We ran PET-OMAD-S (machine-learned potential) on CdIn2SiAs2P2 (Fmm2, orthorhombic) and found that its V/N is 24.5 Å³ per atom. We ran PBEsol on MgHfN2 (I41/amd, tetragonal) (+1.2% uniaxial strain parallel to [100]) and found that its V/N is 11.2 Å³ per atom. We ran WC on SnSi6C (Pm) (-1.5% biaxial strain in the (100) plane) and found that its V/N is 17.9 Å³ per atom. We ran PET-OMAD-S (machine-learned potential) on BaTeSe2 (P4mm, tetragonal) and found that its V/N is 30.2 Å³ per atom. We ran N12-SX on KLiCdTe2 (I-4m2, tetragonal) and found that its V/N is 31.2 Å³ per atom. We ran r2SCAN on Hf3AlN2 (Immm, orthorhombic) and found that its V/N is 14.8 Å³ per atom. When Ti2Ni5Pd (I4/mmm, tetragonal) is calculated with PBEsol, the V/N is 11.9 Å³ per atom. When YSc2AlN4 (Pmmm, orthorhombic) is calculated with HSE06, the V/N is 11.4 Å³ per atom. When BaCaMo4O8 (Amm2) (+2.4% uniaxial strain along [001]) is calculated with PET-OMat-S (machine-learned potential) (remark: doubtful: it relaxed to a cell whose proportions differ from the given one's by over 8%), the V/N is 13.6 Å³ per atom. When CaBi2ZrO6 (R3, rhombohedral) (P = 1.5 GPa) is calculated with r2SCAN, the V/N is 14.8 Å³ per atom. We ran PET-MAD-S 1.6 (machine-learned potential) on Sr2RuAuSi2 (P-4m2, tetragonal) (remark: doubtful: it relaxed to a cell whose proportions differ from the given one's by over 8%) and found that its V/N is 23.1 Å³ per atom. We ran BEEF-vdW on Ti3Ge (I4/mmm, tetragonal) and found that its V/N is 16.2 Å³ per atom. We ran PBEsol on InGaAlAs3 (P3m1) (+1.5% uniaxial strain along [0001]) and found that its V/N is 24.7 Å³ per atom. We ran PBE0 on BeAg2HfTe3Se (P1, triclinic) and found that its V/N is 28.7 Å³ per atom. We ran r2SCAN on CaNiN (P42/mmc, tetragonal) and found that its V/N is 14.7 Å³ per atom. In experiments on it, the volume is 14.98 Å³/atom (diffraction). We ran HSE06 on chalcopyrite MgGeP2 (+2% (100) biaxial strain) and found that its V/N is 22.5 Å³ per atom.